First-principles data

Compound; Symmetry; System; Theory; Remark; Result; experiment
tetragonal TlAg16Ga7Al8S32; I-4; -; r²SCANh; -; E_f -0.78 eV atom⁻¹; -
orthorhombic Er4AlS2 (erbium aluminum sulfide); Cmcm; (023)-oriented surface; r2SCAN; -; work function Φ 3.24 eV; -
Hf2ZnSb3; P-4m2; -; r2SCAN; -; E_f -0.45 eV atom⁻¹; -
SrCdGeS4; Ama2; -; HSE06; -; "calculated min. direct gap 3.35 eV; bandgap calculated with spin–orbit coupling (SOC) 3.35 eV"; band gap = 2.6 eV (orthorhombic), band gap = 2.6 eV (powder)
Mg8Ga4TiO16; P-1; -; r2SCAN; -; magnetic moment per atom 0.00 Bohr magnetons per atom; -
monoclinic Ag2HgSiTe2Se2; C2; Al substituting for Si (AlSi); the study of a defect (r²SCAN+rVV10, against HSE06's band edges); -; formation energy of the defect with the Fermi level at mid-gap, under growth conditions that favour it 0.29 eV; -
triclinic Y7ZrSi8O28; P1; -; r2SCAN; -; compression modulus 145 GPa; -
Ag2SiS3; P21/c; -; DD-r²SCANH with spin-orbit coupling; -; DD-r2SCANH minimum direct gap minus fundamental gap 0.20 eV; -
monoclinic manganese tungsten oxide; P2/c; -; HSE06; -; E_f -2.16 eV atom⁻¹; formation enthalpy = -315.52 kcal/mol, or -2.2804 eV/atom (298 K, derived using literature thermochemical data, hydrogen reduction equilibrium)
orthorhombic Sr2NbO3N; Cmcm; -; r2SCAN; -; E_f -2.71 eV atom⁻¹; -
Ga35RuN36; Cm; -; r2SCAN; the magnetic order is undecided; "maximum local moment m_max 0.48 μB; spontaneous magnetization 0.01 T; energetic preference for ferromagnetism over the lowest-lying alternative ordering 0.0 meV per magnetic atom"; -
monoclinic Y5Si4 (yttrium silicide); P21/c; -; r2SCAN; -; magnetic moment per atom 0.05 Bohr magnetons per atom; -
triclinic Ti4VO8 (titanium vanadium oxide); P1; (10-1)-oriented surface; r²SCAN+U; with the H2O split; "adsorption energy of H2O at a cation site -2.21 eV; E_ads(CO) − E_ads(H2O) on a metal or metalloid ion 0.92 eV"; -
monoclinic La4Mg7Ge6 (lanthanum magnesium germanide); C2/m; -; r2SCAN; the magnetic order is undecided; "maximum local moment m_max 0.13 μB; spontaneous magnetization 0.03 T; abs((N_↑ − N_↓)/(N_↑ + N_↓)) at EF 26 %"; -
monoclinic NaLiGa2Si4O12(100) slab; C2; -; HSE06, as a correction to r²SCAN+rVV10; a learned potential puts a cut that couldn't be used 0.23 J/m² lower; "HSE06 ionization potential 8.82 eV; HSE06 electron affinity 2.28 eV"; -
rhombohedral Ba-Ga compound BaGa; R-3m; -; vdW-DF-cx; -; "mass per unit volume 4.60 g cm⁻³; formation energy with respect to competing phases 42 meV atom⁻¹; D(EF) 0.43 per eV per atom"; -
trigonal Bi4SnS7 (bismuth tin sulfide); P-3m1; (10-12)-oriented surface; r²SCAN+rVV10; perhaps lowered by a distortion; surface formation energy 0.37 J/m^2; -
cubic Ce-Ir compound CeIr2; Fd-3m; -; r2SCAN; the magnetic order is undecided; "maximum local moment m_max 0.36 μB; spontaneous magnetization 0.08 T; abs((N_↑ − N_↓)/(N_↑ + N_↓)) at EF 4 %; energetic preference for ferromagnetism over the lowest-lying alternative ordering 3 meV per magnetic atom"; -
orthorhombic La5Sb4I; Immm; -; r²SCAN+rVV10; -; magnetic moment per atom 0.00 Bohr magnetons per atom; -
monoclinic Ni4Au2Si7 (nickel gold silicide); C2/m; -; r2SCAN; -; mean formation energy of a set of vacancies 1.15 eV; -
hexagonal Ir-Zn compound Ir3Zn(11-20) slab; P63/mmc; -; r2SCAN; -; surface formation energy 2.06 J/m^2; -
Rh2O3(II)-type diiron trioxide; -; -; r²SCAN+U; -; "ΔG_OH* 1.41 eV; overpotential for water oxidation to O₂ 1.09 V; free energy change from *OH to *O 2.32 eV; absolute deviation of ΔG_O − ΔG_OH from 1.6 eV 0.72 eV"; -
hexagonal Ca2Rh12Sb7 (calcium rhodium antimonide); P-6; -; r2SCAN; -; "shear modulus of elasticity 37 GPa; Young modulus 103 GPa"; -
rhombohedral RbCrSe2 (rubidium chromium selenide); R3m; -; r²SCAN+rVV10; -; "shear modulus of elasticity 31 GPa; Young modulus 77 GPa"; -
tetragonal gallium orthovanadate; I-4; -; r2SCAN; -; "mass per unit volume 2.64 g cm⁻³; formation energy with respect to competing phases 40 meV atom⁻¹; crystal binding energy relative to isolated atoms 5.41 eV atom⁻¹"; -
tetragonal UCo2Ge2 (uranium cobalt germanide); I4/mmm; -; r2SCAN; -; "shear modulus of elasticity 70 GPa; Young modulus 180 GPa"; -
orthorhombic Sm-Ga compound SmGa; Cmcm; -; r2SCAN; 4f moments left out; "maximum local moment m_max 0.10 μB; spontaneous magnetization 0.07 T; abs((N_↑ − N_↓)/(N_↑ + N_↓)) at EF 37 %; energetic preference for ferromagnetism over the lowest-lying alternative ordering 8 meV per magnetic atom"; -
orthorhombic TlHgAsS3(001) slab; Cmce; -; r²SCAN+rVV10; -; ionization potential 4.80 eV; -
trigonal BaCu2GeSe4; P3121; -; r²SCAN+rVV10; -; "shear modulus of elasticity 27 GPa; Young modulus 70 GPa"; -
orthorhombic TaGe (tantalum germanide); Cmcm; -; r2SCAN; -; lowest formation energy of an AB + BA antisite defect pair 0.88 eV; -
tetragonal Ta5As4 (tantalum arsenide); I4/m; -; r²SCAN+rVV10; -; "mass per unit volume 12.13 g cm⁻³; formation energy with respect to competing phases 0 meV atom⁻¹; crystal binding energy relative to isolated atoms 6.60 eV atom⁻¹; D(EF) 0.29 per eV per atom"; -
hexagonal TlSc3N2 (thallium scandium nitride); P63/mmc; -; r²SCAN+rVV10; -; "mass per unit volume 6.74 g cm⁻³; formation energy with respect to competing phases -1 meV atom⁻¹; crystal binding energy relative to isolated atoms 5.75 eV atom⁻¹; D(EF) 0.31 per eV per atom"; -